{"formula": "RhNiSi3Ge", "sg": "Pm", "xc": "HSE06", "calculated E_gap [eV]": 0.00}
{"formula": "BaHgPb", "sg": "P63/mmc", "xc": "r²SCAN", "calculated E_gap [eV]": 0.00}
{"formula": "V2PdSi2", "sg": "P4/mbm", "case": "-2.25% biaxial strain in the (001) plane", "xc": "r²SCAN", "calculated E_gap [eV]": 0.00}
{"formula": "PdAuSn6", "sg": "R-3", "xc": "r2SCAN+rVV10", "calculated E_gap [eV]": 0.00}
{"formula": "C10H24Cu2N4O8", "sg": "P-1", "xc": "HSE06+D3(BJ)", "remark": "not the ground state", "calculated E_gap [eV]": 3.33}
{"formula": "LiY2RuO6", "sg": "C2/m", "xc": "r2SCANh", "calculated E_gap [eV]": 1.98}
{"formula": "alpha-MoB2", "case": "uniaxial strain ε = -0.5% along [1-100]", "experimental value": "unstrained MoB2 (hexagonal, P6/mmm): band gap = 0 eV (metallic, no gap)", "xc": "LDA", "calculated E_gap [eV]": 0.00}
{"formula": "Sn2Ge13Si", "sg": "P3m1", "case": "+3.6% shear strain between [0001] and [11-20]", "xc": "r²SCAN", "calculated E_gap [eV]": 0.00}
{"formula": "Ta2O5", "sg": "C2/m", "case": "+0.8% uniaxial strain along [001]", "experimental value": "Ta2O5 (phase not stated): band gap = 4.0 eV (n-type)", "xc": "evGW@r2SCAN", "calculated E_gap [eV]": 6.01}
{"formula": "BaSr3Ti4O12", "sg": "Amm2", "experimental value": "Ba0.25Sr0.75TiO3 (alloy, Pm-3m): band gap = 3.4 eV (film, UV-vis spectrophotometry)", "xc": "PBEsol", "calculated E_gap [eV]": 1.86}
{"formula": "C6H6In2F2Se4", "sg": "P-1", "case": "pressure: 1 GPa", "xc": "HSE06+D3", "calculated E_gap [eV]": 3.75}
{"formula": "perovskite YScO3", "case": "uniaxial strain ε = +1% along [100]", "experimental value": "YScO3 (amorphous): band gap = 6.0 eV (film)", "xc": "HSE06", "calculated E_gap [eV]": 6.25}
{"formula": "K2AgMnBr6", "sg": "C2/m", "case": "AFM stacking of FM (110) layers", "xc": "r²SCAN", "calculated E_gap [eV]": 0.23}
{"formula": "PbZrO3", "sg": "R-3", "xc": "HSE06", "remark": "doubtful: it relaxed to a cell whose proportions differ from the given one's by over 8%", "calculated E_gap [eV]": 4.04}
{"formula": "TiSe", "sg": "P63/mmc", "xc": "HSE06", "calculated E_gap [eV]": 0.00}
{"formula": "vacancy-ordered double perovskite Cs2TeBr6", "sg": "Fm-3m", "case": "uniaxial strain ε = -0.75% along [001]", "experimental value": "unstrained Cs2TeBr6 (Fm-3m): optical gap = 2.2 eV (optical)", "xc": "r2SCAN0", "calculated E_gap [eV]": 3.58}
{"formula": "Co5Ti6", "sg": "Immm", "case": "in the Co5Al6 lattice", "xc": "HSEsol", "calculated E_gap [eV]": 0.00}
{"formula": "NbMoSe4", "sg": "Pmma", "xc": "r²SCAN", "calculated E_gap [eV]": 0.00}
{"formula": "Ca3Zn3Hg", "sg": "Imm2", "xc": "HSE06", "calculated E_gap [eV]": 0.00}
{"formula": "SiO2", "sg": "Pnma", "experimental value": "SiO2 (phase not stated): band gap = 9.0 eV (300 K)", "xc": "revTPSS", "calculated E_gap [eV]": 5.67}
{"formula": "HfFe2Pd9", "sg": "P4/mmm", "case": "ε_biax = -1% in the (110) plane", "xc": "HSE06", "calculated E_gap [eV]": 0.00}
{"formula": "ordered NaBr0.5I0.5", "sg": "Imma", "xc": "HSEsol", "calculated E_gap [eV]": 4.46}
{"formula": "HfZr2CrN4", "sg": "C2", "xc": "HSE06", "calculated E_gap [eV]": 0.00}
{"formula": "CaFeF5", "sg": "Immm", "xc": "PBEsol+DMFT", "calculated E_gap [eV]": 5.68}
{"formula": "GaB3N2P2", "case": "two-dimensional (2D) nanosheet, uniaxial strain of +2% in the sheet plane, transverse to the shortest primitive vector", "xc": "HSEsol", "calculated E_gap [eV]": 2.49}
{"formula": "CuGaTeS", "sg": "Cc", "case": "ε_biax = +2% in the (001) plane", "xc": "B3PW91", "calculated E_gap [eV]": 1.83}
{"formula": "Pb2Mg2SSe3", "sg": "P4mm", "xc": "ωB97X", "calculated E_gap [eV]": 5.20}
{"formula": "SrAg6As2", "sg": "P4/mmm", "xc": "r²SCAN", "calculated E_gap [eV]": 0.00}
{"formula": "MnScSb2", "sg": "P-3m1", "xc": "HSE12", "calculated E_gap [eV]": 0.00}
{"formula": "Cs2HfF4Br2", "sg": "C2/m", "case": "biaxially strained by +3% in the (001) plane, cell otherwise fixed", "xc": "HSE06", "calculated E_gap [eV]": 6.17}
{"formula": "Pb3Se4", "sg": "Pbam", "xc": "HSE06", "calculated E_gap [eV]": 0.00}
{"formula": "ReWS3Se", "sg": "P3m1", "xc": "HSE06+D3(BJ)", "calculated E_gap [eV]": 0.00}